{"formula": "trigonal NaIrSn3", "sg": "P3_121, #152", "xc": "DFT (PBE)", "mean atomic volume [Å^3/atom]": 24.1}
{"formula": "orthorhombic Ba2Cu2NiS4", "sg": "Fddd, #70", "xc": "r²SCAN+rVV10", "mean atomic volume [Å^3/atom]": 21.2}
{"formula": "hexagonal CaCu2Ge", "sg": "P6_3/mmc, #194", "xc": "r2SCAN meta-GGA", "mean atomic volume [Å^3/atom]": 18.4}
{"formula": "rhombohedral PaNI", "sg": "R-3m, #166", "xc": "vdW-DF-cx", "mean atomic volume [Å^3/atom]": 23.9}
{"formula": "orthorhombic Ba2MnScO5", "sg": "Pbam, #55", "xc": "r²SCAN+U", "mean atomic volume [Å^3/atom]": 14.9}
{"formula": "cubic Ba2GdWO6", "sg": "Fm-3m, #225", "xc": "r2SCAN meta-GGA", "mean atomic volume [Å^3/atom]": 15.2}
{"formula": "Cs2NaP7", "sg": "Cm", "xc": "HSEsol", "mean atomic volume [Å^3/atom]": 29.0}
{"formula": "Ti2Ta2AlC3 MAX phase", "xc": "r2SCAN meta-GGA", "mean atomic volume [Å^3/atom]": 12.5}
{"formula": "hexagonal TlSnSbSe3", "sg": "P6_3, #173", "xc": "r²SCAN+rVV10", "mean atomic volume [Å^3/atom]": 30.7}
{"formula": "tetragonal PtAu2I4", "sg": "I4/m, #87", "xc": "r²SCAN+D4", "mean atomic volume [Å^3/atom]": 39.9}
{"formula": "rhombohedral GdZnPO", "sg": "R-3m, #166", "xc": "r2SCAN meta-GGA", "mean atomic volume [Å^3/atom]": 16.8}
{"formula": "monoclinic NaMnV2S6", "sg": "C2/m, #12", "xc": "r2SCAN meta-GGA", "mean atomic volume [Å^3/atom]": 20.3}
{"formula": "Ba(BF4)2", "sg": "C2/m", "xc": "r2SCAN meta-GGA", "mean atomic volume [Å^3/atom]": 12.6, "lab value": "volume = 12.61 Å³/atom (200 K, diffraction)"}
{"formula": "hexagonal LiLaTe", "sg": "P6_3/mmc, #194", "xc": "DFT (PBE)", "mean atomic volume [Å^3/atom]": 25.4}
{"formula": "triclinic CsS3", "sg": "P-1, #2", "xc": "r²SCAN+rVV10", "mean atomic volume [Å^3/atom]": 30.1, "lab value": "volume = 30.64 Å³/atom (diffraction)"}
{"formula": "monoclinic CeBC8", "sg": "C2/m, #12", "xc": "DFT (PBE)", "mean atomic volume [Å^3/atom]": 11.3}
{"formula": "tetragonal Ba4CoO5", "sg": "P4/nmm, #129", "xc": "PBE+U", "mean atomic volume [Å^3/atom]": 19.2}
{"formula": "Cs3RbO2", "sg": "R-3m", "xc": "r2SCAN meta-GGA", "mean atomic volume [Å^3/atom]": 33.7}
{"formula": "trigonal SrNiRuO6", "sg": "P312, #149", "xc": "r²SCAN+U", "mean atomic volume [Å^3/atom]": 12.9}
{"formula": "orthorhombic Cs2Sn2O3", "sg": "Pnma, #62", "xc": "HSEsol", "mean atomic volume [Å^3/atom]": 26.9, "lab value": "volume = 26.63 Å³/atom (diffraction)"}
{"formula": "LiMnSi2O6", "sg": "C2/c", "xc": "r2SCAN meta-GGA", "mean atomic volume [Å^3/atom]": 10.3}
{"formula": "orthorhombic BeO", "sg": "Pbam, #55", "xc": "r2SCAN meta-GGA", "mean atomic volume [Å^3/atom]": 7.0, "lab value": "BeO (P63mc): volume = 6.90 Å³/atom (diffraction)"}
{"formula": "orthorhombic CsAuCd", "sg": "Imm2, #44", "xc": "r²SCANh", "mean atomic volume [Å^3/atom]": 33.0}
{"formula": "orthorhombic Fe2Cr2O5F3", "sg": "Amm2, #38", "xc": "r²SCAN+U", "mean atomic volume [Å^3/atom]": 10.4}